Computed values

W3MoO12 (space group P4, tetragonal), ε_biax = -3% in the (001) plane, all other strains zero; DFT-PBE (remark: doubtful); electron effective mass: 0.27 m_e
Sn2HfRuO6 (space group P4/mmm, tetragonal), at p = 4 GPa; revPBE; magnetic moment: 0.11 μB/atom
Mo2SSe2Te (space group P3m1), +4.5% shear strain between [11-20] and [0001]; PBE+D3(BJ); lowest optical phonon at the zone centre (negative if imaginary): 26.49 cm⁻¹
hcp Ni (space group P63/mmc, hexagonal); EAM (force field); elastic Debye temperature: 445.7 K [experiment: Ni (Fm-3m): Debye temperature 440 K (calorimetric, low-temperature limit)]
PtNi7Si8 (space group Cm, monoclinic), at p = 5 GPa; rev-vdW-DF2; density of states within about 0.4 eV of the Fermi level: 0.279 states/eV per atom
CsK3 (space group Fm-3m); SevenNet-l3i5 (machine-learned potential); volume: 94.3 Å³/atom
KYF4 (space group R-3m, rhombohedral); DFT-PBE (remark: doubtful); hole mass (harmonic mean over directions): 4.332 m_e
Hf2Mo2C3N (space group R3m, rhombohedral); DFT-PBEsol; volume: 10.9 Å³/atom
Pd3AgCu2Sn2 (space group Pm, monoclinic); DFT-PBE; density of states within about 0.2 eV of the Fermi level: 0.382 states/eV per atom
SnSb2Te4, sheet; DFT-PBEsol; ionization potential: 4.83 eV
rock-salt SiC (space group Fm-3m); PW91; volume: 8.4 Å³/atom [experiment: SiC (R3m): volume 10.33 Å³/atom (diffraction)]
Bi2Pd (space group I4/mmm); DFT (LDA); density of states within about 0.2 eV of the Fermi level: 0.417 states/eV per atom; mean Fermi velocity: 8.629 10⁵ m/s
hcp Ru (space group P63/mmc, hexagonal), (11-20) in-plane biaxial strain of -2.4%; WC; density of states within about 0.2 eV of the Fermi level: 0.769 states/eV per atom; mean Fermi velocity: 6.721 10⁵ m/s; energy relative to the unstrained cell: 37.44 meV/atom; mean in-plane stress, positive in tension: -19.03 GPa
AlSb (space group Pm-3m); PW91; density of states within about 0.2 eV of the Fermi level: 0.510 states/eV per atom
CdHgS2 (space group Pmm2, orthorhombic); Stillinger-Weber (force field); volume: 25.0 Å³/atom
LiBGeO4 (space group I-4, tetragonal); SevenNet-0 (machine-learned potential); formation energy: -2.14 eV/atom